First-principles data

DFT-r2SCAN run on Sn2Si6C7Ge in R3m finished: lattice constant a = 3.279 Å, lattice constant c = 66.00 Å
DFT-r2SCAN run on CrAlF₆ in R3̄, rhombohedral, Pb_Al defect, substituted fraction x = 1/4 finished: lattice constant a = 4.920 Å, lattice constant c = 13.44 Å, mean distance from the doped site to its 6 nearest neighbours = 2.215 Å, change in volume per atom = 4.741 %
DFT-r2SCAN run on Sc₃Pd₂In₃ in P6̄2m, hexagonal finished: lattice constant a = 7.432 Å, lattice constant c = 3.395 Å
DFT-r2SCAN run on melilite-type Ba₂FeGe₂O₇ finished: lattice constant a = 8.513 Å, lattice constant c = 5.482 Å [experiment: a = 8.475, c = 5.496 Å (melilite type, X-ray diffraction)]
DFT-r2SCAN run on Ca₅Ge₃H in Fmmm, orthorhombic, Bi_Ge defect (9-fold site), substituted fraction x = 1/12 finished: lattice constant a = 10.97 Å, lattice constant b = 10.97 Å, lattice constant c = 14.52 Å, mean distance from the doped site to its nearest neighbour = 2.810 Å, change in volume per atom = 1.593 %
DFT-r2SCAN run on Ga₄NP₂As in Pm, monoclinic finished: lattice constant a = 6.098 Å, lattice constant b = 3.713 Å, lattice constant c = 6.460 Å
DFT-r2SCAN run on Cu₂Sb₂Se₅, ultrathin sheet finished: lattice constant a = 3.967 Å, lattice constant b = 6.473 Å, height between the outermost atoms = 6.047 Å
DFT-r2SCAN run on Mg₃Cu₈In in P3m1, trigonal, Ca_Mg defect (next to 12 Cu, 1 In and 3 Mg), substituted fraction x = 1/9 finished: lattice constant a = 4.967 Å, lattice constant c = 8.072 Å, mean distance from the doped site to its 16 nearest neighbours = 2.986 Å, change in volume per atom = 2.010 %
DFT-r2SCAN run on Ga5As4Sb in I-4, Pb substituting for Ga (next to 4 As), 1 in 20 finished: lattice constant a = 9.175 Å, lattice constant c = 5.816 Å, mean distance from the doped site to its 4 nearest neighbours = 2.752 Å, change in volume per atom = 2.644 %
DFT-r2SCAN run on LaIr₂GeP in Cmme, orthorhombic finished: lattice constant a = 5.903 Å, lattice constant b = 5.908 Å, lattice constant c = 10.12 Å
DFT-r2SCAN run on Mg₂Cd₂Zn₃O₇ in R3m, rhombohedral finished: lattice constant a = 3.296 Å, lattice constant c = 57.91 Å
DFT-r2SCAN run on IrCoSi in P4/nmm, tetragonal, Fe_Ir defect, substituted fraction x = 1/8 (remark: doubtful: the cells may be in different spin or electronic states, so their differences needn't come from the stated change) finished: lattice constant a = 3.554 Å, lattice constant c = 5.847 Å, mean distance from the doped site to its 9 nearest neighbours = 2.588 Å, change in volume per atom = 1.187 %
DFT-r2SCAN run on trirutile MgBi₂O₆, Te_Bi defect, substituted fraction x = 1/8 finished: lattice constant a = 4.832 Å, lattice constant c = 9.762 Å, mean distance from the doped site to its 6 nearest neighbours = 1.954 Å, change in volume per atom = -0.444 %
DFT-r2SCAN run on Ni₂CuAl in I4/mmm, tetragonal, Ga_Al defect, substituted fraction x = 1/8 finished: lattice constant a = 3.742 Å, lattice constant c = 6.432 Å, mean distance from the doped site to its 12 nearest neighbours = 2.529 Å, change in volume per atom = 0.086 %
DFT-r2SCAN run on MgZn₃O₄ in Pmc2₁, orthorhombic, N_O defect (site 1 of 4), 12.5% N doping finished: lattice constant a = 3.226 Å, lattice constant b = 11.37 Å, lattice constant c = 5.201 Å, mean distance from the doped site to its 4 nearest neighbours = 2.000 Å, change in volume per atom = 0.927 %
DFT-r2SCAN run on Ir₄Cu in I4/m, tetragonal, Ag_Cu defect, substituted fraction x = 1/8 finished: lattice constant a = 6.024 Å, lattice constant c = 3.821 Å, mean distance from the doped site to its 12 nearest neighbours = 2.737 Å, change in volume per atom = 0.824 %
DFT-HSE06 run on Cu₂GaAlTe₄ in Fmm2, orthorhombic finished: lattice constant a = 8.500 Å, lattice constant b = 8.502 Å, lattice constant c = 12.20 Å, density = 5.532 g/cm³, mean distance to the nearest neighbour = 2.600 Å, mean distance from Cu to its 4 nearest neighbours = 2.584 Å
r²SCAN+D3(BJ) run on Ta₂NbMoSe₈ in Imm2, orthorhombic, Br_Se defect (site 4 of 4), substituted fraction x = 1/16 finished: lattice constant a = 3.413 Å, lattice constant b = 25.86 Å, lattice constant c = 5.926 Å, mean distance from the doped site to its 3 nearest neighbours = 2.645 Å, change in volume per atom = 0.096 %
DFT-PBEsol run on AuCu₂Sn₄, (0001)-oriented slab, ca. 9 Å thick, in the ordered crystal's own setting finished: lattice constant a = 4.350 Å, mean distance to the nearest neighbour = 2.678 Å, height between the outermost atoms = 7.166 Å
DFT-r2SCAN run on Mo₅Ge₃C in P6₃/mcm, hexagonal, Si_C defect, substituted fraction x = 1/4 finished: lattice constant a = 7.422 Å, lattice constant c = 5.404 Å, mean distance from the doped site to its 6 nearest neighbours = 2.417 Å, change in volume per atom = 2.094 %
DFT-r2SCAN run on Pt₂PdNi₆ in P4₂/mnm, tetragonal finished: lattice constant a = 7.699 Å, lattice constant c = 3.722 Å
DFT-r2SCAN run on Ti₄Cu₂O in Fd3̄m, cubic, B_O defect, substituted fraction x = 1/4 finished: lattice constant a = 11.46 Å, mean distance from the doped site to its 6 nearest neighbours = 2.164 Å, change in volume per atom = 1.926 %
DFT-HSE06 run on Pb₂HgS₃ in C2/m, monoclinic finished: lattice constant a = 12.49 Å, lattice constant b = 6.051 Å, lattice constant c = 4.248 Å, density = 7.569 g/cm³, mean distance to the nearest neighbour = 2.578 Å, β of the conventional cell = 103.6 °
DFT-r2SCAN run on Ca₂Cu₄PtGe₃ in C222, orthorhombic finished: lattice constant a = 5.763 Å, lattice constant b = 5.805 Å, lattice constant c = 10.25 Å
DFT-HSE06 run on BeHgZnS₃ in Imm2, orthorhombic, Sb_S defect (next to 2 Be), substituted fraction x = 1/15 finished: lattice constant a = 3.813 Å, lattice constant b = 3.711 Å, lattice constant c = 17.07 Å, mean distance from the doped site to its 2 nearest neighbours = 2.426 Å, change in volume per atom = 2.515 %
DFT-r2SCAN run on chalcopyrite ZnGeSb2 in I-42d, Cd substituting for Zn, 1 in 8 finished: lattice constant a = 6.161 Å, lattice constant c = 12.16 Å, mean distance from the doped site to its 4 nearest neighbours = 2.763 Å, change in volume per atom = 1.348 %
DFT-PBEsol run on hcp Ag in P6₃/mmc, hexagonal finished: lattice constant a = 2.865 Å, lattice constant c = 4.704 Å [experiment: a = 2.93, c = 4.79 Å (diffraction)]
DFT-PBEsol run on Pt₁₃Ni₃ in Amm2, orthorhombic finished: lattice constant a = 7.703 Å, lattice constant b = 7.685 Å, lattice constant c = 7.729 Å
DFT-r2SCAN run on MnPt₃Al₂ in P4/mmm, tetragonal, Co_Pt defect (next to 8 Al and 4 Pt), substituted fraction x = 1/12 finished: lattice constant a = 2.880 Å, lattice constant c = 10.36 Å, mean distance from the doped site to its 12 nearest neighbours = 2.683 Å, change in volume per atom = -1.089 %
DFT-r2SCAN run on Y₅Rh₂Au in Fmmm, orthorhombic finished: lattice constant a = 10.70 Å, lattice constant b = 10.72 Å, lattice constant c = 13.58 Å
DFT-r2SCAN run on TaCrGaC in P3̄m1, trigonal, Si_C defect (next to 6 Cr), substituted fraction x = 1/8 (remark: doubtful: the cells may be in different spin or electronic states, so their differences needn't come from the stated change) finished: lattice constant a = 3.081 Å, lattice constant c = 13.12 Å, mean distance from the doped site to its 6 nearest neighbours = 2.284 Å, change in volume per atom = 6.831 %
DFT-r2SCAN run on TiCu2Al in Fm-3m, Ge substituting for Al, 1 in 8 finished: lattice constant a = 5.981 Å, mean distance from the doped site to its 8 nearest neighbours = 2.622 Å, change in volume per atom = -0.009 %